Computed values

Compound & Symmetry & Theory & Remark & Result & measured \\
\hline
Li2Cs2GeO4 & No. 2 & HSE06 hybrid DFT & - & calculated least direct gap 5.42 eV; calculated band gap with spin-orbit coupling 5.32 eV & - \\
Sn3InMg2 (131) surface & No. 65 & r2SCAN meta-GGA & - & surface energy 0.40 J/m2 & - \\
Ni3LiO4 & No. 12 & Boltzmann equation in r2SCAN+U & without scattering by spins & ratio of the best direction's lattice thermal conductivity to the worst's at 300 K by the Boltzmann equation in r2SCAN+U 1.29; lattice thermal conductivity in its worst direction at 300 K by the Boltzmann equation in r2SCAN+U 9.32 W/(m K); mean lattice thermal conductivity at 300 K by the Boltzmann equation in r2SCAN+U 10.76 W/(m K) & - \\
Ga2AgAsSe2 & No. 119 & r2SCAN meta-GGA & - & electron-phonon coupling λ with 0.1 holes per atom in r2SCAN 0.25; logarithmic mean energy of the phonons that couple with 0.1 holes per atom in r2SCAN 11.6 meV; superconducting temperature by anisotropic theory with 0.1 holes per atom in r2SCAN 0.0 K; superconducting temperature with 0.1 holes per atom in r2SCAN 0.0 K & - \\
Ni2Ga3 & P-3m1 & r2SCAN meta-GGA & - & volume 13.6 Å³/atom & volume = 13.89 Å³/atom (diffraction) \\
ZnBaGeSe4 (320) surface & No. 40 & r2SCAN meta-GGA & perhaps lowered by a distortion & surface energy 0.43 J/m2 & - \\
HgCs2GeTe4 & No. 121 & HSE06 hybrid DFT & - & calculated band gap 1.19 eV & - \\
zinc-blende CdS & F-43m & AMSET (on HSE06's bands) & - & mobility of electrons in the photodiode 246.5 cm²/(V s); mobility of holes in the photodiode 20.4 cm²/(V s) & - \\
BaAg2O2 & I41/amd & a model fitted to full electron-phonon transport (PBEsol, on bands fitted to HSE06's, with spin-orbit coupling) & - & best power factor with holes, as a mean over directions, by a model fitted to full matrix elements 2.3 μW/(cm K²) & - \\
La3Co2Sn7 & Cmmm & r2SCAN+rVV10 & - & shear modulus 42 GPa; Young's modulus 106 GPa & - \\
VMnSbO6 & No. 60 & HSE06, on the structure from r2SCAN+U & - & electronic permittivity 4.99 & - \\
Cs2TeO4 (101) surface & No. 62 & r2SCAN+rVV10 & - & surface energy 0.31 J/m2 & - \\
ordered Ga0.5Al0.5N & No. 156 & r2SCAN meta-GGA & - & density 4.75 g/cm³; energy above competing phases 9 meV/atom; cohesive energy 5.13 eV/atom & - \\
MgBi4Te7 (10-12) surface & No. 164 & r2SCAN meta-GGA & - & surface energy 0.33 J/m2 & - \\
Mn5V3Ti4 (100) surface & No. 38 & r2SCAN meta-GGA & - & surface energy 2.57 J/m2 & - \\
CaTa2Ru3 & P4/mmm & the bands' velocities (r2SCAN, with PBEsol's spin-orbit correction) & - & plasma energy in r2SCAN 2.01 eV & - \\